HSEsol predicts that cubic CaF2 has a C33 of 175 GPa, a C44 of 36.1 GPa and a C66 of 36.1 GPa. Measurements on it find a C44 of 33.7 GPa (single crystal, 298 K, adiabatic) and a C66 of 33.8 GPa (fluorite, single crystal).
PBE+D3 predicts that antifluorite Mg2Pb has a C33 of 68.2 GPa, a C44 of 29.4 GPa and a C66 of 29.4 GPa. In experiments on Mg2Pb (Fm-3m), the C44 is 30.9 GPa.
PBE gives rhombohedral PrAlO3 a C33 of 383 GPa, a C44 of 113 GPa and a C66 of 110 GPa.
vdW-DF3-opt2 predicts that akimotoite (MgSiO3) (space group R-3) has a C33 of 349 GPa, a C44 of 102 GPa and a C66 of 145 GPa. Experimentally, it has a C33 of 382 GPa (ilmenite, single crystal), a C44 of 106 GPa (ilmenite, single crystal) and a C66 of 152 GPa (ilmenite, single crystal).
rev-vdW-DF2 predicts that rocksalt RbCl (space group Fm-3m) has a C33 of 43.1 GPa, a C44 of 4.6 GPa and a C66 of 4.6 GPa. When it is measured, the C44 is 4.8 GPa (rocksalt).
PBE+D3 predicts that fluorite EuF2 has a C33 of 114 GPa, a C44 of 27.4 GPa and a C66 of 27.4 GPa. As measured, EuF2 (Fm-3m) has a C44 of 31.7 GPa (fluorite, single crystal, 77 K, ultrasonic).
B3LYP predicts that zincblende CuCl (space group F-43m) has a C33 of 49.7 GPa, a C44 of 17.9 GPa and a C66 of 17.9 GPa. As measured, it has a C44 of 15.35 GPa (sphalerite).
OFR2 predicts that YbAs (space group Fm-3m) has a C33 of 167 GPa, a C44 of 21.4 GPa and a C66 of 21.4 GPa. In experiments on it, the C44 is 47 GPa (NaCl structure, single crystal, Brillouin scattering).
revTPSS predicts that rhombohedral Bi2Se3 (space group R-3m) has a C33 of 14.6 GPa, a C44 of 10.7 GPa and a C66 of 25.2 GPa.
PBE0 predicts that hexagonal La2O3 (space group P-3m1) has a C33 of 138 GPa, a C44 of 63.5 GPa and a C66 of 44.3 GPa.
PBE0 gives Ta4AlC3 MAX phase a C33 of 476 GPa, a C44 of 147 GPa and a C66 of 178 GPa.
revPBE predicts that hübnerite (MnWO4) has a C33 of 235 GPa, a C44 of 46.6 GPa and a C66 of 13.2 GPa.
PBE+D3 gives A7 Sb a C33 of 55.2 GPa, a C44 of 46.3 GPa and a C66 of 41.1 GPa. Measurements on it find a C33 of 45 GPa (single crystal, 295 K), a C44 of 39.5 GPa (single crystal, 298 K) and a C66 of 34.2 GPa (single crystal, ultrasonic pulse echo).
PBE+D3 predicts that B2 RuAl (space group Pm-3m) has a C33 of 343 GPa, a C44 of 138 GPa and a C66 of 138 GPa.
r²SCAN+D3 gives Zr2SnC MAX phase (space group P63/mmc) a C33 of 256 GPa, a C44 of 101 GPa and a C66 of 88.9 GPa.
PBE+D3 gives AlB2-type TiB2 (space group P6/mmm) a C33 of 477 GPa, a C44 of 285 GPa and a C66 of 310 GPa. When it is measured, the C33 is 440 GPa (hexagonal, single crystal, 298 K), the C44 is 250 GPa (hexagonal, single crystal, 298 K) and the C66 is 299 GPa (single crystal, 300 K, rectangular parallelepiped resonance).
RPBE predicts that TbB4 (space group P4/mbm) has a C33 of 417 GPa, a C44 of 105 GPa and a C66 of 127 GPa.
MS2 predicts that MgAl2O4 spinel has a C33 of 281 GPa, a C44 of 152 GPa and a C66 of 152 GPa. In the lab, MgAl2O4 (Fd-3m) shows a C44 of 154 GPa (single crystal).
vdW-DF2 gives tetragonal TbPO4 a C33 of 333 GPa, a C44 of 67.5 GPa and a C66 of 16.8 GPa.
r2SCAN gives Bi2MnTe4 (space group R-3m) a C33 of 22.3 GPa, a C44 of 9.7 GPa and a C66 of 21.4 GPa.
AM05 gives Ca3Al2Si3O12 (space group Ia-3d) a C33 of 300 GPa, a C44 of 96.5 GPa and a C66 of 96.5 GPa. Measurements on it find a C44 of 104.6 GPa (grossular, garnet, single crystal, 298 K, 99 mol% grossular).
vdW-DF3-opt2 gives Ti2GaN (space group P63/mmc) a C33 of 287 GPa, a C44 of 125 GPa and a C66 of 113 GPa.
r²SCAN+rVV10 gives half-Heusler TiCoSb a C33 of 297 GPa, a C44 of 77.1 GPa and a C66 of 77.1 GPa.
vdW-DF3-opt2 gives skutterudite CoP3 a C33 of 327 GPa, a C44 of 114 GPa and a C66 of 114 GPa.